Simulation summary

In experiments on AlB2Fe2 (Cmmm), the bulk modulus is 162.4 GPa (298 K, mechanical resonance). We ran DFT-r2SCAN on AlB2Fe2 MAB phase and found that its slope of ln(magnetic moment) vs. ln(volume) is 0.59 and its bulk modulus under hydrostatic loading is 229 GPa.
We ran DFT-r2SCAN on half-Heusler MnNiSb in F-43m and found that its slope of ln(magnetic moment) vs. ln(volume) is 0.26 and its bulk modulus under hydrostatic loading is 110 GPa.
Experiment gives CeSb (Fm-3m) a bulk modulus of 71.5 GPa (powder, high-pressure X-ray diffraction). When CeSb in Fm-3m is calculated with r2SCAN+rVV10, the slope of ln(magnetic moment) vs. ln(volume) is 0.61 and the bulk modulus under hydrostatic loading is 51.8 GPa.
We ran DFT-r2SCAN on Ca2Rh3Cu in R-3m and found that its slope of ln(magnetic moment) vs. ln(volume) is 3.34 and its bulk modulus under hydrostatic loading is 116 GPa.
When Ba2Fe4O11Sr2 in Cmmm, No. 65 is calculated with r2SCAN+U, the slope of ln(magnetic moment) vs. ln(volume) is 0.11 and the bulk modulus under hydrostatic loading is 138 GPa.
When Ca5GaGe2 in I4/mcm, No. 140 is calculated with DFT-r2SCAN, the slope of ln(magnetic moment) vs. ln(volume) is 0.44 and the bulk modulus under hydrostatic loading is 37.1 GPa.
When Co4MgZr3 in R-3m, No. 166 is calculated with DFT-r2SCAN, the slope of ln(magnetic moment) vs. ln(volume) is 1.83 and the bulk modulus under hydrostatic loading is 128 GPa.
We ran DFT-r2SCAN on ZrFe6Ge6 in P6/mmm and found that its slope of ln(magnetic moment) vs. ln(volume) is 0.81 and its bulk modulus under hydrostatic loading is 143 GPa.
When CuV4Se8 in F-43m is calculated with DFT-r2SCAN, the slope of ln(magnetic moment) vs. ln(volume) is 0.56 and the bulk modulus under hydrostatic loading is 65.9 GPa.
When CoFeP4 in P2/m, No. 10 is calculated with DFT-r2SCAN, the slope of ln(magnetic moment) vs. ln(volume) is 1.85 and the bulk modulus under hydrostatic loading is 166 GPa.
When Mn2Ru in Fd-3m, No. 227 is calculated with DFT-r2SCAN, the slope of ln(magnetic moment) vs. ln(volume) is 1.57 and the bulk modulus under hydrostatic loading is 117 GPa.
When CoNi5Zn4 in P4/mmm, No. 123 is calculated with DFT-r2SCAN, the slope of ln(magnetic moment) vs. ln(volume) is 0.55 and the bulk modulus under hydrostatic loading is 177 GPa.
We ran r2SCAN+U+rVV10 on Br3MnRb in P63/mmc, No. 194 and found that its slope of ln(magnetic moment) vs. ln(volume) is 0.06 and its bulk modulus under hydrostatic loading is 19.5 GPa.
When AgV4Te8 in F-43m is calculated with r2SCAN+rVV10, the slope of ln(magnetic moment) vs. ln(volume) is 0.53 and the bulk modulus under hydrostatic loading is 51.8 GPa.
When Ga3TaZr4 in I4/mcm, No. 140 is calculated with DFT-r2SCAN, the slope of ln(magnetic moment) vs. ln(volume) is 1.19 and the bulk modulus under hydrostatic loading is 126 GPa.
We ran DFT-r2SCAN on LiYbS2 in R-3m and found that its slope of ln(magnetic moment) vs. ln(volume) is -0.02 and its bulk modulus under hydrostatic loading is 49.7 GPa.
When CrV2Zn in P4/mmm, No. 123 is calculated with DFT-r2SCAN, the slope of ln(magnetic moment) vs. ln(volume) is 6.85 and the bulk modulus under hydrostatic loading is 166 GPa.
When Cu2GeMnS4 in Pmn21, No. 31 is calculated with DFT-r2SCAN, the slope of ln(magnetic moment) vs. ln(volume) is 0.09 and the bulk modulus under hydrostatic loading is 77.1 GPa.
We ran DFT-r2SCAN on CoNiPt2 in P4/mmm, No. 123 and found that its slope of ln(magnetic moment) vs. ln(volume) is 0.64 and its bulk modulus under hydrostatic loading is 229 GPa.
When AuCu2F8 in C2/m, No. 12 is calculated with r2SCAN+rVV10, the slope of ln(magnetic moment) vs. ln(volume) is -0.08 and the bulk modulus under hydrostatic loading is 22.2 GPa.
We ran DFT-r2SCAN on Ag2Sc8Sn in C2/m, No. 12 and found that its slope of ln(magnetic moment) vs. ln(volume) is 0.17 and its bulk modulus under hydrostatic loading is 67.3 GPa.
We ran DFT-r2SCAN on CrMn3Se6 in R3, No. 146 and found that its slope of ln(magnetic moment) vs. ln(volume) is 0.57 and its bulk modulus under hydrostatic loading is 72.6 GPa.
We ran DFT-r2SCAN on In6Sc5Y in Immm, No. 71 and found that its slope of ln(magnetic moment) vs. ln(volume) is 0.52 and its bulk modulus under hydrostatic loading is 69.5 GPa.
We ran DFT-r2SCAN on Fe3Pd2Rh3 in Immm, No. 71 and found that its slope of ln(magnetic moment) vs. ln(volume) is 0.31 and its bulk modulus under hydrostatic loading is 196 GPa.
We ran DFT-r2SCAN on Al3Ti3V2 in Immm, No. 71 and found that its slope of ln(magnetic moment) vs. ln(volume) is 3.28 and its bulk modulus under hydrostatic loading is 119 GPa.
When PdY3Zn3 in Imm2, No. 44 is calculated with DFT-r2SCAN, the slope of ln(magnetic moment) vs. ln(volume) is -1.16 and the bulk modulus under hydrostatic loading is 68.0 GPa.
When FeMnSe4 in P2/m, No. 10 is calculated with r2SCAN+rVV10, the slope of ln(magnetic moment) vs. ln(volume) is 0.47 and the bulk modulus under hydrostatic loading is 33.4 GPa.
We ran r2SCAN+U on Bi3O32V16 in P1, No. 1 and found that its slope of ln(magnetic moment) vs. ln(volume) is 0.16 and its bulk modulus under hydrostatic loading is 150 GPa.
When AlGeV in Fdd2, No. 43 is calculated with DFT-r2SCAN, the slope of ln(magnetic moment) vs. ln(volume) is 7.38 and the bulk modulus under hydrostatic loading is 116 GPa.
We ran DFT-r2SCAN on V8Zn in I4/mmm, No. 139 and found that its slope of ln(magnetic moment) vs. ln(volume) is 12.7 and its bulk modulus under hydrostatic loading is 132 GPa.
When Cu3Ga2Cr12Se24 in I-4m2 is calculated with DFT-r2SCAN, the slope of ln(magnetic moment) vs. ln(volume) is 0.53 and the bulk modulus under hydrostatic loading is 69.6 GPa.
When Fe6LuSn6 in P6/mmm, No. 191 is calculated with DFT-r2SCAN, the slope of ln(magnetic moment) vs. ln(volume) is 0.75 and the bulk modulus under hydrostatic loading is 104 GPa.